Within PBE, SiC (P63/mmc) (+2% uniaxial strain along [11-20], other dimensions held) is found to have an electronic density of states near the Fermi level (within about 0.2 eV) of 0.110 states/eV per atom, an E_strain of 5.624 meV atom⁻¹ and a uniaxial tensile stress (negative in compression) of 10.54 GPa. Within MACE-MPA-0+D3(BJ) (machine-learned potential), greenockite (CdS) (+2% uniaxial strain along [11-20]) is found to have a lowest optical phonon frequency at Γ (imaginary shown as negative) of 35.15 cm⁻¹. Within MACE-MPA-0+D3(BJ) (machine-learned potential), CdI2-type SnSe2 (+1.5% uniaxial strain along [1-100]) is found to have an E_strain of 1.380 meV atom⁻¹ and a uniaxial tensile stress (negative in compression) of 1.144 GPa. Within SevenNet-l3i5 (machine-learned potential), Mn2AuZn (P4/mmm) (+2.25% shear strain between [001] and [110]) (remark: doubtful: it relaxed to a cell whose proportions differ from the given one's by over 8%) is found to have an E_strain of 1.145 meV atom⁻¹ and a shear stress of 1.030 GPa. Within r2SCAN, WSiC2 (P63mc) (-3% biaxial strain in the (0001) plane) is found to have an electronic density of states near the Fermi level (within about 0.2 eV) of 0.423 states/eV per atom. Within PBEsol, B2 CuSc is found to have a crystallographic density D_x of 5.485 g/cm³, an avg. NN distance r_NN of 2.774 Å, an a-axis length of 3.203 Å and a ⟨d_NN⟩ (Sc site, 8-fold coordination) of 2.774 Å. Measurements on it find a = 3.257 Å (experimental lattice constant quoted from earlier work). W2N (I41/amd) (on the lattice of Ti2N) was studied in SCAN, where its electronic density of states near the Fermi level (within about 0.2 eV) equals 0.638 states/eV per atom. Within PBEsol, Al7As3Sb4 (Cm) is found to have a formation energy of -0.23 eV per atom. Within GW (G0W0@PBE), anatase-type SnO2 (I41/amd) is found to have a calculated energy band gap of 2.69 eV. Experimentally, SnO2 (P42/mnm) has a band gap of 3.6 eV (n-type). WCrO6 (P4/mmm) (-2% biaxial strain in the (001) plane) was studied in WC (remark: doubtful), where its largest local spin magnetic moment μ_spin equals 0.134 μ_B. tetragonal CsO2 (I4/mmm) (at 6 GPa) was studied in r2SCAN, where its electronic density of states near the Fermi level (within about 0.2 eV) equals 2.045 states/eV per atom and its mean Fermi velocity ⟨v_F⟩ equals 1.137 10⁵ m/s. Y2RhZn (P4/mmm) (-3% biaxial strain in the (001) plane) was studied in r2SCAN, where its calculated energy band gap equals 0.00 eV.